Simulation summary

With MACE-MPA-0 (machine-learned potential), we obtain for Na2GeSnO4 (No. 187) (remark: without LO-TO splitting) a highest-frequency Γ mode without LO–TO splitting of 545 cm⁻¹. Calculations on SrPb3 (No. 221) (biaxially strained by +1% in the (111) plane) with PET-OMAD-S (machine-learned potential) yield a strain energy per atom of 1.346 meV per atom and a mean in-plane normal stress in the tension-positive convention of 0.690 GPa. With DFT (PBE), we obtain for Al3Cu2 (No. 164) a ΔH_f of -0.17 eV/atom. Experiment gives unstrained Sr3Co2O5Cl2 (I4/mmm) a volume of 15.33 Å³/atom (diffraction). Calculations on Sr3Co2O5Cl2 (No. 139) (biaxially strained by -2% in the (001) plane) with MACE-MPA-0 (machine-learned potential) (remark: doubtful: it relaxed to a cell whose proportions differ from the given one's by over 8%) yield a mean atomic volume of 17.2 Å³/atom. Calculations on Sc2AlN3 (No. 164) with GW (G0W0 from PBE) yield a computed lowest direct bandgap of 2.936 eV. Calculations on CdZnSn2O6 (R3) with MACE-MPA-0 (machine-learned potential) yield a G_Hill of 35.57 GPa, a Hill Young's modulus E_H of 97.73 GPa, a C11 of 248.1 GPa, a C12 of 124.5 GPa, a C13 of 74.94 GPa and a C33 of 162.1 GPa. Calculations on La2ScAlO6 (No. 123) with LAK yield a mean atomic volume of 12.4 Å³/atom. Calculations on Al2AsSb (No. 160) ([0001]–[1-100] shear strain: +3.6%) with GW (G0W0 from PBE) yield a computed lowest direct bandgap of 1.260 eV.